According to r2SCANh, Ga3P2As (Imm2) has a calculated lowest direct bandgap of 2.099 eV.
According to PET-OMat-S (machine-learned potential), Zr2NbN3 (Fmmm) has an average volume per atom of 12 Å3/atom.
At the GGA-PBEsol level, vacancy-ordered double perovskite Cs2PdI6 (-1% axial strain in the [110] direction) shows a volumetric mass density of 5.404 g/cm³, a mean NN distance of 2.960 Å, a minimum first-shell distance around Pd of 2.686 Å, a first-shell Pd bond distance (max.) of 2.690 Å and a mean lateral strain ε_lat of 0.481 %.
At the HSE06 level, a free-standing 2D crystal of titanium dibromide (TiBr2) shows a calculated lowest direct bandgap of 0.907 eV.
At the r²SCAN level, antifluorite magnesium stannide (Fm-3m) shows a lowest optical phonon frequency at Γ (imaginary shown as negative) of 194.6 cm⁻¹.
According to LDA, DyYN2 (P4/mmm) has a net spin moment of 1.3 μ_B/atom.
At the CHGNet 0.3.0 (machine-learned potential) level, Au4In3Sn (Pmm2) ([001] axis strained by -3.6%, remaining dimensions unchanged) (remark: doubtful: it relaxed to a cell whose proportions differ from the given one's by over 8%) shows an energy difference ΔE with respect to the unstrained lattice of 6.953 meV/atom and a uniaxial stress (tension positive) of -2.991 GPa.
According to r²SCAN, ordered Ta0.5Nb0.5Si (R-3m) (under 4 GPa pressure) has a near-Fermi-level density of states (DOS, window half-width ≈ 0.2 eV) of 0.568 states/eV per atom and an average electron speed at the Fermi level of 5.335 10⁵ m/s.
At the GGA-PBEsol level, Li2TaAsO6 (R-3) shows a volumetric mass density of 6.301 g/cm³, a mean NN distance of 1.879 Å, a unit-cell parameter a of 5.019 Å, a unit-cell parameter c of 13.26 Å and a ⟨d_NN⟩ (As site, 6-fold coordination) of 1.840 Å.
According to GGA-PBEsol, LiPd (P-6m2) has a near-Fermi-level density of states (DOS, window half-width ≈ 0.2 eV) of 0.324 states/eV per atom, an average electron speed at the Fermi level of 7.491 10⁵ m/s, a direction-averaged ω_p of 6.332 eV, a Drude plasma frequency for light polarized in the basal plane of 7.354 eV, a c-axis Drude plasma frequency of 3.481 eV and a directionally averaged resistivity–mean free path product of 10.22 10⁻¹⁶ Ω m².
According to GGA-PBEsol, LaB2C2 (P4/mbm) (+1% isotropic strain within the (001) plane) has a near-Fermi-level density of states (DOS, window half-width ≈ 0.2 eV) of 0.207 states/eV per atom.
At the GGA-PBE level, CdHg2Te3 (C2) (+1.5% axial strain in the [100] direction) shows a lowest optical phonon frequency at Γ (imaginary shown as negative) of 17.43 cm⁻¹.
At the GGA-PBEsol level, ordered GeS0.5Se0.5 (P21/m) shows a m_e* of 0.25 mₑ.
Measurements on GeO2 (rutile, P42/mnm) find a band gap of 4.68 eV. At the HSE06@PBE level, β-quartz GeO2 (P6222) shows a calculated E_g of 4.8 eV.
At the GGA-PBEsol level, cubic lanthanum aluminate (Pm-3m) (remark: doubtful) shows a hole effective mass (harmonic mean over directions) of 0.877 mₑ.
According to PET-OMat-S (machine-learned potential), MnFeNi2 (I-4m2) has a lowest optical phonon frequency at Γ (imaginary shown as negative) of 205.3 cm⁻¹.
Experiment gives InVO4 (Cmcm) a = 5.765, b = 8.542, c = 6.592 Å (on the paper's own axes). Experiment gives InVO4 (phase not stated) a density of 4.61 g/cm³ (crystalline phase). According to GGA-PBEsol, indium vanadate (InVO4) (Cmcm) has a volumetric mass density of 4.675 g/cm³, a mean NN distance of 1.780 Å, a unit-cell parameter a of 5.745 Å, a lattice parameter b of 8.547 Å, a unit-cell parameter c of 6.648 Å and a shortest In–X distance (X any atom) of 2.137 Å.
At the GGA-PBEsol level, CoNi4Si10 (I4/mmm) (+1% isotropic strain within the (001) plane) shows a near-Fermi-level density of states (DOS, window half-width ≈ 0.4 eV) of 0.247 states/eV per atom, an energy difference ΔE with respect to the unstrained lattice of 1.138 meV/atom and an average in-plane stress (σ_xx + σ_yy)/2 (tensile > 0) of 1.749 GPa.
At the GGA-PBE level, Hf3MoSi4 (Pm) shows an average volume per atom of 17 Å3/atom.
Measurements on ZnO (P63mc) find a formation enthalpy of -348.3 kJ/mol (zincite, 298 K). At the PBE+D3(BJ) level, B4 zinc oxide shows an E_form of -1.4 eV/atom.
Measurements on AlP (F-43m) find a band gap of 2.45 eV (zincblende, 298 K, indirect). At the GW (G0W0@PBE) level, B3 aluminum phosphide shows a calculated E_g of 2.4 eV.
At the MACE-MPA-0 (machine-learned potential) level, In3PAs2 (Pmm2) (-1% isotropic strain within the (001) plane) shows a lowest optical phonon frequency at Γ (imaginary shown as negative) of 37.39 cm⁻¹.
According to PBEsol+U, Pb3ZrTi2O9 (P4mm) has a hole effective mass (harmonic mean over directions) of 0.599 mₑ.
In experiments on unstrained NbB2 (P6/mmm), the band gap is 0 eV (a metal, no gap). According to rev-vdW-DF2, AlB2-type niobium diboride (P6/mmm) (-2% axial strain in the [0001] direction) has a calculated E_g of 0.0 eV.